First-principles data

rhombohedral LaFeO₃ (R3̄c), P = 2.5 GPa by mBEEF => net spin moment 0.98 μB per atom [experimental value: LaFeO3 (orthorhombic perovskite, Pnma) at ambient pressure: saturation moment per atom = 0.0088 μB (single crystal, in a saturating field, weak ferromagnetic moment of canted antiferromagnet, bulk)]
Pb₇S₂Se₃Te₂ (R3m) by r2SCAN+rVV10 => formation energy -0.39 eV/atom
Sr3ZnCuO5 (Imm2) by MACE-MPA-0 (machine-learned potential) => B0 99 GPa
MgMnPt₂ (Pmmm) by AM05 => N(E) within ~0.4 eV of EF 0.369 states/eV per atom, highest spin moment of any atom 3.810 μB
Cs₂SrCdCl₆ (Fm3̄m), (110) plane strained biaxially by +0.8% by DFT-r2SCAN (remark: without LO-TO splitting) => ω_max(Γ) 279 cm⁻¹
Tl₂CaGeS₄ (I4̄2m) by DFT-PBEsol (remark: without LO-TO splitting) => ω_max(Γ) 358 cm⁻¹
NbWTiO9 (P3m1), on the lattice of NbWIrO9 by r2SCAN-L => N(E) within ~0.4 eV of EF 0.548 states/eV per atom, degree of spin polarisation around EF -10.06 %, highest spin moment of any atom 0.421 μB
Au₈OF₆ (R3̄) by DFT-HSE06 (remark: doubtful) => calculated min. direct gap 1.270 eV
rutile HfO₂ (P4₂/mnm), (001) plane strained biaxially by +1% by DFT-r2SCAN (remark: without LO-TO splitting) => ω_max(Γ) 795 cm⁻¹ [experimental value: unstrained HfO2 (P21/c): highest zone-centre phonon = 773 cm⁻¹ (Raman scattering)]
BaGa2Se4 (I4/m) by MACE-MPA-0 (machine-learned potential) => wavenumber of the lowest-lying optical phonon at the Brillouin zone centre (negative if imaginary) -50.05 cm⁻¹
LiLuSiCO₆ (R3) by WC => mean atomic volume 11.1 A^3/atom
Sc₂Mg (Cmcm) by DFT-r2SCAN => N(E) within ~0.2 eV of EF 1.317 states/eV per atom
cubic perovskite SrNiO₃ by PBEsol+U => N(E) within ~0.4 eV of EF 0.531 states/eV per atom, highest spin moment of any atom 1.130 μB
Mg₄ZnS₂TeSe₂ (Cm) by DFT-r2SCAN => calculated density 3.361 g/cm³, ⟨dNN⟩ 2.476 angstrom, a 21.72 angstrom, b 4.157 angstrom, length of lattice vector c 5.814 angstrom, interaxial angle β in the conventional cell 105.4 deg
Pt₅Rh (P4/mmm) by DFT-PBEsol => mean atomic volume 14.8 A^3/atom
CsNaHgS₂ (I4̄m2) by PBEsol0 => mean atomic volume 26.9 A^3/atom
BaLaIn₂ (P4/mmm) by DFT-PBEsol => wavenumber of the lowest-lying optical phonon at the Brillouin zone centre (negative if imaginary) 65.60 cm⁻¹
Cu₂CdSiSSe₃ (Cm) by DFT-r2SCAN => wavenumber of the lowest-lying optical phonon at the Brillouin zone centre (negative if imaginary) 49.71 cm⁻¹
SnSi₄C₂Ge₃ (Imm2) by LAK (remark: doubtful: it includes the strain energy of another functional's geometry) => formation energy 0.37 eV/atom
RbTaSCl4 (C2), -1% biaxial strain in the (010) plane by DFT-r2SCAN (remark: without LO-TO splitting) => ω_max(Γ) 501 cm⁻¹
Al2S2Se (Imm2) by DFT-PBEsol => polycrystalline transverse sound velocity 2.643 km s⁻¹, Debye temperature from elastic constants 310.3 K
Mn₂RuGa₃ (P4/mmm) by DFT-r2SCAN => N(E) within ~0.4 eV of EF 0.524 states/eV per atom, degree of spin polarisation around EF -42.57 %, largest normal-mode wavenumber at the simulation cell's Brillouin-zone center 251.8 cm⁻¹, highest spin moment of any atom 3.662 μB
Be₄SO₃ (Amm2) by MACE-MPA-0 (machine-learned potential) => mean atomic volume 8.9 A^3/atom
Rb4Al3GaSi2Ge2 (Imm2) by DFT-PBEsol => polycrystalline transverse sound velocity 2.646 km s⁻¹, Debye temperature from elastic constants 281.0 K